Simulation summary

1. CsTiSe2 in C2/c: HSE calculated band gap 1.90 eV
2. C28H24N2O4Te4 in P-1: LDA (remark: doubtful: it includes the strain energy of another functional's geometry) E_form -0.10 eV atom⁻¹
3. calcite-type cadmium carbonate: PBEsol+D3(BJ) me* 0.58 mₑ
4. Sn2Ge3O8 in C2/m, with the lattice vectors of Zn2Ge3O8: HSE calculated direct band gap 2.851 eV
5. Co3Zn4 in R-3m: r²SCAN spin polarization ratio near the Fermi energy -53.26 %, largest atomic spin magnetic moment 2.057 Bohr magnetons, ν (Hill average) 0.325, speed of sound (longitudinal, polycrystalline) 4.816 km s⁻¹, shear sound speed (polycrystalline) 2.450 km s⁻¹, Debye temperature from elastic constants 352.9 K
6. IrAu7 in Fm-3m: SevenNet-l3i5 (machine-learned potential) softest optical mode frequency at q = 0 (negative if unstable) 51.76 cm⁻¹
7. SbTe2 in C2/m: GGA-PBEsol volume 30.6 Å³/atom
8. HfCuSi2 in P4/nmm: GGA-PBEsol c33 207.0 GPa, c44 122.3 GPa, ν (Hill average) 0.229, speed of sound (longitudinal, polycrystalline) 5.740 km s⁻¹, shear sound speed (polycrystalline) 3.404 km s⁻¹, Debye temperature from elastic constants 457.3 K
9. cubic barium metaplumbate: SevenNet-0 (machine-learned potential) volume 16.6 Å³/atom [measured: BaPbO3 (C2/m): volume 15.47 Å³/atom (diffraction)]
10. YbPt in Pm-3m: rVV10 volume 21.2 Å³/atom [measured: YbPt (Pnma): volume 20.63 Å³/atom (diffraction)]
11. NbIr2Al in Fm-3m: SOGGA E_form -0.48 eV atom⁻¹
12. CdAg2C2O6 in P-3: HSE calculated direct band gap 4.227 eV